DFT results

In3Ga5P5As3 (Pmm2), neutral In vacancy (next to 2 As and 2 P), 32-atom cell by HSE06 -> calculated width of the largest electronic gap close to E_F 0.409 eV, calculated energy gap between occupied and unoccupied states 0.000 eV
K2Na2SSe (P4mm) by HSE06 -> calculated width of the largest electronic gap close to E_F 3.184 eV, calculated energy gap between occupied and unoccupied states 3.184 eV
trigonal gallium aluminum antimonide (GaAl3Sb4) (P3m1) by B1WC -> calculated width of the largest electronic gap close to E_F 1.194 eV, calculated energy gap between occupied and unoccupied states 1.194 eV
tetragonal calcium silver tin sulfide (CaAg2SnS4) (I-42m), N_S, 1 in every 16 substituted by r²SCAN+rVV10 -> calculated width of the largest electronic gap close to E_F 0.772 eV, calculated energy gap between occupied and unoccupied states 0.138 eV
SnPtS3Se (Cm), neutral S-on-Se antisite, 36-atom cell by N12 -> calculated width of the largest electronic gap close to E_F 0.637 eV, calculated energy gap between occupied and unoccupied states 0.637 eV
LaAuOS (Cmme) by HSE03 -> calculated width of the largest electronic gap close to E_F 1.452 eV, calculated energy gap between occupied and unoccupied states 1.452 eV
Ag2CdSiS4 (Pmn21), Pt substituting for Cd, 1 in 4 by HSE06 -> calculated width of the largest electronic gap close to E_F 1.174 eV, calculated energy gap between occupied and unoccupied states 1.174 eV [expt.: undoped Ag2CdSiS4 (Pmn21): band gap = 2.56 eV (powder, diffuse reflectance)]
Mg2Hg2ZnS5 (Cm), I substituting for S (next to 2 Hg, 1 Mg and 1 Zn), 1 in 15 by HSE06 -> calculated width of the largest electronic gap close to E_F 2.002 eV, calculated energy gap between occupied and unoccupied states 0.000 eV
rhombohedral rubidium scandium silver fluoride (Rb2ScAgF6) (R-3), Ti_Sc, 1 in every 4 substituted by HSE06 -> calculated width of the largest electronic gap close to E_F 2.765 eV, calculated energy gap between occupied and unoccupied states 2.539 eV, total spin moment per cell 1 μB, largest single-site spin moment (m_max) 0.786 μB
monoclinic magnesium copper indium selenide (Mg2CuInSe4) (Cm), Zn_In, 1 in every 6 substituted by r²SCAN+D3(BJ) -> calculated width of the largest electronic gap close to E_F 0.520 eV, calculated energy gap between occupied and unoccupied states 0.000 eV
tialite (dialuminium titanium pentaoxide), Ge_O (next to 3 Al and 1 Ti), 1 in every 30 substituted by HSE06 -> calculated width of the largest electronic gap close to E_F 2.683 eV, calculated energy gap between occupied and unoccupied states 2.105 eV
double perovskite Ca2ScOsO6, Y_Sc, 1 in every 4 substituted by HSEsol (remark: not the ground state) -> calculated width of the largest electronic gap close to E_F 1.631 eV, calculated energy gap between occupied and unoccupied states 1.631 eV, total spin moment per cell 12 μB, largest single-site spin moment (m_max) 1.637 μB
orthorhombic thallium gold sulfide (Tl2Au4S3) (Pmmn) by HISS -> calculated width of the largest electronic gap close to E_F 1.917 eV, calculated energy gap between occupied and unoccupied states 1.917 eV [expt.: Tl2Au4S3 (phase not stated): band gap = 1.63 eV (direct)]
orthorhombic yttrium scandium indium nitride (YSc2InN4) (Cmmm), Cd_In, 1 in every 6 substituted by LDA -> calculated width of the largest electronic gap close to E_F 0.342 eV, calculated energy gap between occupied and unoccupied states 0.000 eV
monoclinic copper gold fluoride (CuAuF5) (C2/c), V_Cu^0, periodic cell with 28 atoms by r²SCAN -> calculated width of the largest electronic gap close to E_F 0.892 eV, calculated energy gap between occupied and unoccupied states 0.234 eV
tetradymite-type Sb2SeTe2, Ge_Sb, 1 in every 14 substituted by HSE06+D3(BJ) -> calculated width of the largest electronic gap close to E_F 0.399 eV, calculated energy gap between occupied and unoccupied states 0.000 eV [expt.: undoped Sb2SeTe2 (R-3m): band gap = 0.34 eV (296 K, optical transmission)]
2H delafossite silver aluminium oxide, Ni_Ag, 1 in every 8 substituted by GGA-PBEsol -> calculated width of the largest electronic gap close to E_F 0.310 eV, calculated energy gap between occupied and unoccupied states 0.000 eV [expt.: undoped AgAlO2 (Pna21): band gap = 2.83 eV]
ScInCrF6 (C2), neutral F interstitial, 27-atom cell by DSH -> calculated width of the largest electronic gap close to E_F 6.454 eV, calculated energy gap between occupied and unoccupied states 6.454 eV, total spin moment per cell 11 μB, largest single-site spin moment (m_max) 3.414 μB
beta-B3Si, Fe_Si (site 1 of 2), 1 in every 8 substituted by B1WC (remark: doubtful: the k-points may have missed a band edge, or a crossing of bands) -> calculated width of the largest electronic gap close to E_F 0.839 eV, calculated energy gap between occupied and unoccupied states 0.839 eV [expt.: undoped B3Si (Imma): band gap = 2.0 eV (diffuse reflectance)]
Sc2GaAl2N5 (R3m), Ge substituting for Al (site 2 of 2), 1 in 8 by LDA -> calculated width of the largest electronic gap close to E_F 1.018 eV, calculated energy gap between occupied and unoccupied states 0.000 eV
monoclinic zinc tantalum oxide (Zn3Ta2O8) (C2/c), Co_Zn (site 1 of 2), 1 in every 6 substituted by DD-r²SCANH -> calculated width of the largest electronic gap close to E_F 5.309 eV, calculated energy gap between occupied and unoccupied states 5.309 eV, total spin moment per cell 3 μB, largest single-site spin moment (m_max) 2.726 μB [expt.: undoped Zn3Ta2O8 (C2/c): band gap = 4.5 eV (powder, UV-Vis diffuse reflectance)]
rhombohedral LaSAt (R-3m) by HSE06+D3(BJ) -> calculated width of the largest electronic gap close to E_F 3.147 eV, calculated energy gap between occupied and unoccupied states 3.147 eV
chalcopyrite CdSiAs2 (I-42d), Au substituting for Cd, 1 in 10 by HSE06 -> calculated width of the largest electronic gap close to E_F 0.823 eV, calculated energy gap between occupied and unoccupied states 0.122 eV, total spin moment per cell 1 μB, largest single-site spin moment (m_max) 0.158 μB [expt.: undoped CdSiAs2 (chalcopyrite, I-42d): band gap = 1.6 eV (298 K)]
RbK4CuO2Se (P4/mmm) by DD-r²SCANH -> calculated width of the largest electronic gap close to E_F 3.931 eV, calculated energy gap between occupied and unoccupied states 3.931 eV